Calculated properties

At the SevenNet-l3i5 (machine-learned potential) level, CdZnTe2 (P3m1) shows a volume per atom of 33 A^3/atom.

According to PET-MAD-S 1.6 (machine-learned potential), ordered Hg$_{0.5}$Zn$_{0.5}$S (P3m1, no. 156) has a volume per atom of 23 A^3/atom.

According to MACE-MPA-0 (machine-learned potential), Cs$_2$LiAlI$_6$ (P4/mmm, no. 123) has a volume per atom of 42 A^3/atom.

When unstrained TiO2 (P42/mnm) is measured, the volume is 10.41 Å³/atom (diffraction). According to r2SCAN meta-GGA, rutile TiO2 (P42/mnm) (-1% biaxial strain in the (001) plane) has a volume per atom of 10 A^3/atom.

According to Stillinger-Weber (force field), Hg$_6$S$_5$Se (P3m1, no. 156) has a volume per atom of 26 A^3/atom.

According to CHGNet 0.3.0 (machine-learned potential), Mg$_5$ZnO$_6$ (P$\bar{6}$m2, no. 187) has a volume per atom of 11 A^3/atom.

At the DFT (PBE) level, Hf$_2$Zr$_2$N$_3$ (R3m, no. 160) ((10$\bar{1}$0) biaxial strain, ε = -1.5%) shows a volume per atom of 13 A^3/atom.

At the MACE-MPA-0+D3(BJ) (machine-learned potential) level, ordered Zr$_{0.5}$Ti$_{0.5}$O$_2$ (P4/nbm, no. 125) shows a volume per atom of 11 A^3/atom.

According to DFT (PBE), Pr$_3$Mn$_7$C$_2$ (P$\bar{3}$m1, no. 164) has a volume per atom of 15 A^3/atom.

According to PET-MAD-S 1.6+D3(BJ) (machine-learned potential), SnGeSSe$_3$ (P3m1, no. 156) has a volume per atom of 24 A^3/atom.

At the DFT (PBE) level, TaSi3C2Ge2 (P3m1) shows a volume per atom of 15 A^3/atom.

At the DFT (PBEsol) level, LiSc (P4/nmm, no. 129) (P4/nmm chemical order, 17% hetero-pairs) shows a volume per atom of 22 A^3/atom.

At the rigid-ion Morse (force field) level, Ba$_2$ZrSnO$_6$ (P4/mmm, no. 123) ((001) biaxial strain, ε = +2.4%) shows a volume per atom of 15 A^3/atom.

Experimentally, HfO2 (Pbca) has a volume of 11.04 Å³/atom (diffraction). At the DFT (PBEsol) level, orthorhombic-I HfO$_2$ shows a volume per atom of 11 A^3/atom.

According to DFT (PBE), AuCu$_5$Sn$_6$ (C2/m, no. 12) has a volume per atom of 20 A^3/atom.

According to WC, NiCu (P$\bar{6}$m2, no. 187) has a volume per atom of 11 A^3/atom.

Experimentally, TaN (P63/mmc) has a volume of 9.89 Å³/atom (diffraction). At the optB86b-vdW level, TaN (P6$_3$/mmc, no. 194) shows a volume per atom of 11 A^3/atom.

According to DFT (PBEsol), ScInGaN3 (Imm2) (-1.2% biaxial strain in the (001) plane) has a volume per atom of 14 A^3/atom.

At the DFT-LDA level, Cu$_4$TiS$_4$ (I$\bar{4}$2m, no. 121) (pressurized to 5 GPa) shows a volume per atom of 16 A^3/atom.

According to PBE+D3(BJ), VPtSe4 (C2/m) (-1.2% biaxial strain in the (100) plane) has a volume per atom of 20 A^3/atom.

When NiFe (P4/mmm) is measured, the volume is 11.49 Å³/atom (diffraction). According to DFT (PBEsol), L10 NiFe (P4/mmm, no. 123) (P4/mmm starting geometry) has a volume per atom of 11 A^3/atom.

According to PET-MAD-S 1.6 (machine-learned potential), Ba$_2$BiNbO$_6$ (P4/mmm, no. 123) has a volume per atom of 16 A^3/atom.

At the rev-vdW-DF2 level, MoSnTe$_4$ (P$\bar{6}$m2, no. 187) shows a volume per atom of 28 A^3/atom.

According to SevenNet-0+D3(BJ) (machine-learned potential), PbZrO$_2$I$_2$ (P4mm, no. 99) has a volume per atom of 23 A^3/atom.